an estimate of Ce³⁺'s light (r²SCAN+U ΔSCF and a learned potential's force constants, scaled to measurement) predicts that Sr3GeO5 (I4cm, tetragonal) has an estimated energy of Ce³⁺'s 5d-4f emission of 2.32 eV.

an estimate of Ce³⁺'s light (PBEsol ΔSCF and a learned potential's force constants, scaled to measurement) gives SrGd2O4 (Pnma) an estimated energy of Ce³⁺'s 5d-4f emission of 2.35 eV.

an estimate of Ce³⁺'s light (r²SCAN+U ΔSCF and a learned potential's force constants, scaled to measurement) predicts that BaZnCO3F2 (P63/m, hexagonal) has an estimated energy of Ce³⁺'s 5d-4f emission of 4.42 eV.

an estimate of Ce³⁺'s light (r²SCAN+U ΔSCF and a learned potential's force constants, scaled to measurement) gives MgBaO2 (P3121, trigonal) an estimated energy of Ce³⁺'s 5d-4f emission of 3.15 eV.

an estimate of Ce³⁺'s light (r²SCAN+U ΔSCF and a learned potential's force constants, scaled to measurement) gives sodalite-type Al6Sr4O12Te an estimated energy of Ce³⁺'s 5d-4f emission of 3.58 eV.

an estimate of Ce³⁺'s light (PBEsol ΔSCF and a learned potential's force constants, scaled to measurement) gives ScLaSrO4 (Cmc21, orthorhombic) an estimated energy of Ce³⁺'s 5d-4f emission of 2.67 eV.

an estimate of Ce³⁺'s light (r²SCAN+U ΔSCF and a learned potential's force constants, scaled to measurement) gives Ba2ZnSi2O7 (C2/c) an estimated energy of Ce³⁺'s 5d-4f emission of 3.62 eV.

an estimate of Ce³⁺'s light (PBEsol ΔSCF and a learned potential's force constants, scaled to measurement) predicts that AlLaBaO4 (P212121, orthorhombic) has an estimated energy of Ce³⁺'s 5d-4f emission of 2.94 eV.